Calculated properties

[vdW-DF] Sn6S (space group P-31c): calculated band gap = 0.00 eV
[DFT-PBEsol] BaCaHfZrO6 (space group I-4), +1% biaxial strain in the (100) plane: V/N = 13.8 Å3/atom
[PBE+D3(BJ)] MgCdZn2Te4 (space group Cm), +0.75% biaxial strain in the (001) plane: V/N = 30.9 Å3/atom
[DFT-PBE] cubic Laves phase Be2Cu: calculated band gap = 0.00 eV
[DFT-PBEsol] rocksalt yttrium nitride (space group Fm-3m), -0.8% uniaxial strain along [110]: V/N = 14.2 Å3/atom; vs observed: unstrained YN (Fm-3m): volume 14.65 Å³/atom (diffraction)
[MACE-MPA-0 (machine-learned potential)] SnGePb3 (space group Cm): modulus of rigidity (Hill average) = 7.63 GPa, VRH Young's modulus = 21.10 GPa, Voigt-Reuss-Hill Poisson ratio ν_VRH = 0.383, v_L (polycrystal) = 2.347 km s⁻¹, isotropic aggregate V_S = 1.023 km s⁻¹, θ_D from the mean sound velocity = 103.2 K
[DFT-PBEsol] CdMgF4 (space group Cmmm): calculated band gap = 4.07 eV
[DFT (LDA)] ScAlN2 (space group P3m1): calculated band gap = 3.00 eV
[PBE0@PBE] sodium yttrium bromide (space group Fm-3m), at 4 GPa: calculated band gap = 4.95 eV
[r²SCAN+rVV10] HfZr3Se8 (space group P-3m1), +0.5% biaxial strain in the (0001) plane: V/N = 25.7 Å3/atom
[MACE-MPA-0 (machine-learned potential)] B1 cesium hydride: V/N = 32.0 Å3/atom; vs observed: volume 32.40 Å³/atom (diffraction)
[MACE-MPA-0+D3(BJ) (machine-learned potential)] W2S3Se (space group Cm), -0.5% uniaxial strain along [010]: total energy per atom referenced to zero strain = 0.328 meV per atom, uniaxial normal stress (compression negative) = -1.160 GPa
[DFT-r2SCAN] CsW3Cl9 (space group P-3), +1.6% biaxial strain in the (0001) plane, other dimensions held (remark: doubtful: the average over energy may be far from the value at the Fermi level itself, and can even change the other way): DOS within ~0.4 eV of E_F = 0.358 states/eV per atom
[DFT-r2SCAN] Pb2GeSn (space group P3m1), at 1 GPa: cell parameter a = 4.526 angstrom, c lattice constant = 15.43 angstrom, mass density = 7.353 g/cm³, mean nearest-neighbour (NN) spacing = 2.785 angstrom, distance from lead to the closest atom in its first coordination shell = 2.740 angstrom, d_max from Pb to its first coordination shell = 2.961 angstrom
[CHGNet 0.3.0+D3(BJ) (machine-learned potential)] Sc2AlN3 (space group Immm), +3% biaxial strain in the (001) plane: total energy per atom referenced to zero strain = 19.09 meV per atom, average in-plane stress (tensile positive) = 10.03 GPa
[PET-MAD-S 1.6 (machine-learned potential)] Pb2SeTe (space group R-3m), +2% biaxial strain in the (0001) plane: lowest q = 0 optical phonon frequency ν_opt (minus sign if imaginary) = 17.11 1/cm
[PBE0@PBE] InGa5P3As3 (space group Pm), +2% uniaxial strain along [001]: calculated direct band gap = 2.031 eV
[DFT (LDA)] Bi3AlO6 (space group R3): conduction-band effective mass = 1.33 m_0
[DFT-r2SCAN] AgZn (space group R-3m): V/N = 15.8 Å3/atom; vs observed: AgZn (Pm-3m): volume 15.72 Å³/atom (diffraction)
[DFT-PBEsol] In5AlN6 (space group P31m) (remark: doubtful: the gap is so narrow that the bands may be inverted): conduction-band effective mass = 0.04 m_0
[DFT-PBE] NaAu4Bi2 (space group R-3m): DOS within ~0.2 eV of E_F = 0.286 states/eV per atom
[DFT-r2SCAN] MoRuN2 (space group P63/mmc): DOS within ~0.2 eV of E_F = 0.714 states/eV per atom
[SCAN] TiSn2S6, two-dimensional (2D) nanosheet: CBM depth below vacuum = 5.82 eV
[DFT-PBEsol] BiVBr6, two-dimensional (2D) nanosheet: IP = 5.52 eV